Calculated properties

rhombohedral AlMg (R-3m, rhombohedral), (10-10) slab, thickness t = 6.1 Å by PBEsol => work function φ 3.91 eV
cubic perovskite HfBaS<sub>3</sub>, neutral Hf<sub>Ba</sub>, 40-atom supercell, referenced to the pure elements by PBE (remark: doubtful) => energy of formation 7.05 eV
CuPt-ordered InGaSb2 (R3m), (11-20) surface, 4.5 Å film by r2SCAN => conduction band minimum below the vacuum level 3.78 eV
orthorhombic FeTe<sub>2</sub>, (001) slab, thickness t = 5.8 Å by vdW-DF-cx (remark: doubtful: it includes the strain energy of another functional's geometry) => specific surface energy 1.34 J/m2
rhombohedral AlGaO<sub>3</sub> (R3c, rhombohedral), (11-20) slab, thickness t = 7.3 Å by PBEsol => average distance from each atom to its closest neighbor 1.848 Å, z<sub>max</sub> − z<sub>min</sub> of the slab's atomic positions 6.858 Å, minimum nearest-neighbour distance 1.758 Å
monoclinic Ge<sub>2</sub>BiSbTe<sub>5</sub> (Cm, monoclinic), (010) slab, thickness t = 12.1 Å by WC => IP 4.54 eV
tetragonal Pd<sub>2</sub>CaAs<sub>2</sub> (I4/mmm, tetragonal) by vdW-DF => calculated band-gap energy 0.00 eV; vs experimental value: band gap 0 eV (a metal, no gap)
rhombohedral ordered Sn<sub>0.375</sub>Ge<sub>0.125</sub>Si<sub>0.5</sub>C (R3m, rhombohedral) by PBEsol => formation energy from the elements 0.33 eV per atom
monoclinic InSe (C2/m, monoclinic) by r2SCAN+D3(BJ) => orientationally averaged effective hole mass (harmonic average) 0.317 m_0; vs experimental value: InSe (gamma-rhombohedral, R3m): hole mass 0.17 m_e (along c, quoted measured value from earlier work)
cubic CdO (Fm-3m, cubic), (110) slab, thickness t = 10.1 Å by LDA => calculated band-gap energy 0.00 eV; vs experimental value: bulk CdO (Fm-3m): band gap 0.84 eV (100 K, thermoreflectance)
monoclinic Al<sub>9</sub>Ta<sub>2</sub>Ti (C2/m, monoclinic) by LDA => near-Fermi-level density of states (DOS, window half-width ≈ 0.4 eV) 0.264 states/eV per atom
orthorhombic SnZn<sub>3</sub> (Pmmn, orthorhombic), Ga<sub>Zn</sub> (next to 3 Sn and 7 Zn), doped with 8.33% gallium by PBE => unit-cell parameter a 4.294 Å, b-axis lattice constant 5.415 Å, c-axis length 6.594 Å, average distance from the dopant site to its 10 nearest neighbors 2.882 Å, change in cell volume per atom 1.202 %
tetragonal ordered InTe<sub>0.5</sub>Se<sub>0.5</sub> (P4/mmm, tetragonal), (110) slab, thickness t = 9.2 Å by PBE => work function φ 4.33 eV
LiSbS2 (C2/c), (001) surface, 8.2 Å film by PBEsol => average distance from each atom to its closest neighbor 2.523 Å, z<sub>max</sub> − z<sub>min</sub> of the slab's atomic positions 5.303 Å, minimum nearest-neighbour distance 2.393 Å
vacancy-ordered double perovskite PdRb<sub>2</sub>Cl<sub>6</sub>, (111) slab, thickness t = 11.4 Å by SCAN => IP 7.04 eV
CoCu (P-6m2) by PBEsol => unit-cell parameter a 2.454 Å, c-axis length 4.175 Å
Ba3Al2Si2 (Immm), (100) surface, 4.3 Å film by PBE => work function φ 2.40 eV
B1 LaSb, Ca<sub>La</sub>, substitution level 1/16 by PBEsol => substitution energy E<sub>sub</sub> 1.07 eV
trigonal Mg<sub>6</sub>Te<sub>5</sub>Se (P31m, trigonal) by PBE => conduction-band effective mass 0.18 m_0
CsCl-type SiRu, neutral V<sub>Ru</sub>, periodic cell with 32 atoms by PBEsol => near-Fermi-level density of states (DOS, window half-width ≈ 0.4 eV) 0.212 states/eV per atom
trigonal ordered CuIn<sub>0.5</sub>Ga<sub>0.5</sub>O<sub>2</sub> (P-3m1, trigonal), (10-10) slab, thickness t = 5.4 Å by revPBE+D3(BJ) (remark: doubtful: it includes the strain energy of another functional's geometry) => specific surface energy 1.16 J/m2
tetragonal AlYF<sub>6</sub> (P4/mmm, tetragonal) by SevenNet-l3i5 (machine-learned potential) (remark: doubtful: the cell and its end members may not have kept one structure) => energy relative to the composition-weighted average of YF<sub>3</sub> and AlF<sub>3</sub> in their Pm-3m forms 72.64 meV atom⁻¹
tetragonal VTaAl<sub>2</sub>O<sub>8</sub> (I-4, tetragonal) by PBEsol => calculated band-gap energy 1.98 eV
In4P2AsSb (Cm) by PBE => unit-cell parameter a 14.47 Å, b-axis lattice constant 4.365 Å, c-axis length 7.580 Å, density 5.055 g/cm³, average distance from each atom to its closest neighbor 2.624 Å, lattice angle β of the conventional cell 100.0 °
triclinic ZrHf<sub>2</sub>Si<sub>3</sub>N<sub>8</sub> (P1, triclinic), neutral Si<sub>Hf</sub> (site 1 of 2), periodic cell with 28 atoms by PBEsol => average outward relaxation of the first-neighbor shell around the defect -0.223 Å, maximum host-atom displacement 0.367 Å
hexagonal GeO<sub>2</sub> (P6<sub>4</sub>22, hexagonal) by PBEsol => formation energy from the elements -1.55 eV per atom; vs experimental value: GeO2 (amorphous): formation enthalpy -128.4 kcal/mol, or -1.856 eV/atom (298 K)
rhombohedral Ga<sub>5</sub>InN<sub>6</sub> (R3, rhombohedral), C<sub>N</sub> (site 2 of 4), substitution level 1/12 by MS2 (remark: doubtful: the cell isn't fully relaxed) => calculated widest DOS gap near the Fermi level E<sub>F</sub> 1.388 eV, calculated E<sub>LUMO</sub> − E<sub>HOMO</sub> 0.000 eV
beta-Si3N4 (P63/m), (0001) surface, 5.8 Å film by PW91 => calculated lowest direct band-gap energy E<sub>dir</sub> 2.275 eV; vs experimental value: bulk Si3N4 (c (cubic), Fd-3m): band gap 4.8 eV
hexagonal La<sub>2</sub>O<sub>3</sub> (P-3m1, trigonal) by WC => calculated widest DOS gap near the Fermi level E<sub>F</sub> 3.774 eV, calculated E<sub>LUMO</sub> − E<sub>HOMO</sub> 3.774 eV; vs experimental value: band gap 5.5 eV (optical edge)
tetragonal ZnPd<sub>2</sub>Ti (P4/mmm, tetragonal), (110) slab, thickness t = 9.1 Å by PET-OMAD-S (machine-learned potential) => specific surface energy 1.34 J/m2
monoclinic ordered Mg<sub>0.5</sub>Hg<sub>0.25</sub>Zn<sub>0.25</sub>Se (Cm, monoclinic), (010) slab, thickness t = 6.3 Å by PBEsol => conduction band minimum below the vacuum level 3.90 eV
monoclinic Bi<sub>2</sub>Ba<sub>2</sub>O<sub>2</sub>Se<sub>3</sub> (C2/m, monoclinic) by PBEsol => minimum nearest-neighbour distance 2.099 Å